Computed values

Sc2AgSi2 (P4/mbm)
functional: r2SCAN+rVV10
rigidity modulus: 69 GPa
elastic modulus: 171 GPa

α-SrSiO3 (C2/c)
functional: r²SCAN
formation energy: -3.27 eV per atom
expt.: formation enthalpy = -1633 kJ/mol, or -3.386 eV/atom (298 K, Kubaschewski's thermochemical tables)

Sr2Cu3O4Cl2 (I4/mmm)
functional: r²SCAN
formation energy: -1.77 eV per atom

Zr2Nb2Rh (I4/mmm), start: PBEsol
functional: G₀W₀@PBEsol
τe at 2 eV (G₀W₀, PBEsol starting point): 6.0 fs
electron inelastic mean free path at 2 eV (G0W0 on top of PBEsol): 2.0 nm
PBEsol+G0W0 quasiparticle lifetime of holes 2 eV below the Fermi level: 4.0 fs
hot-hole inelastic scattering length at 2 eV by G0W0 starting from PBEsol: 1.1 nm
electron inelastic mean free path at 5 eV (G0W0 on top of PBEsol): 0.5 nm

β-tantalum oxide nitride (P2_1/c)
functional: r2SCAN+rVV10
rigidity modulus: 144 GPa
elastic modulus: 372 GPa

ScZnIn (P6_3mc)
functional: r²SCAN
volume: 20.1 Å³/atom

Zn2PN3 (Cmc21)
functional: HSE
formation energy: -0.47 eV per atom

LiGeSbSe3 (P1)
functional: r2SCAN+rVV10
bulk modulus B0: 32 GPa

silicon(IV) selenide (SiSe2) (Fdd2), gap: HSE06, wavelength: 589, thickness: 500
functional: r2SCAN with independent particles and HSE06's gap, at 589 nm
refractive index n at 589 nm (below the direct band gap): 2.55
optical birefringence at λ = 589 nm (provided ħω is below the direct bandgap): 0.095

La2Cu2Sn (P4/mbm)
functional: r²SCAN
volume: 23.8 Å³/atom

Ho3GaTe2 (Immm)
functional: r2SCAN+rVV10
volume: 27.3 Å³/atom

TiNb3O6 (R-3)
functional: Boltzmann equation in r2SCAN
fraction of the phonon thermal conductivity carried by interband tunneling at 300 K (r2SCAN BTE): 2.76 %
κL anisotropy (max/min) at 300 K from the r²SCAN phonon BTE: 1.19
minimum over directions of the lattice thermal conductivity κl at 300 K from r2SCAN Boltzmann transport: 10.98 W m⁻¹ K⁻¹
mean relative phonon linewidth at 300 K (r2SCAN): 1.2 %
r²SCAN-calculated mean κph at 300 K: 11.66 W m⁻¹ K⁻¹

CuZn2AlTe4 (I-42m)
functional: r2SCAN's bands fitted to HSE06's (with spin-orbit coupling)
Eg used (HSE06+SOC): 2.04 eV

perovskite dysprosium orthogallate
functional: r²SCAN
remark: 4f moments left out
magnetic moment: 0.00 μB per atom

Hf3C2N (Immm)
functional: r²SCAN
hyperbolic bandwidth: 0.00 eV
C*: 5
L*: 57.5
a*: 3
CIE b*: -4
minimum plasma energy over polarizations: 5.60 eV

AgGaTe2 (I-42d)
functional: at 0 K, r2SCAN+rVV10
largest component of the clamped Pockels tensor: 8.63 pm/V
maximum clamped electro-optic figure of merit n³r: 270.1 pm/V
maximum clamped electro-optic figure of merit n³r/ε (ε along the field): 22.54 pm/V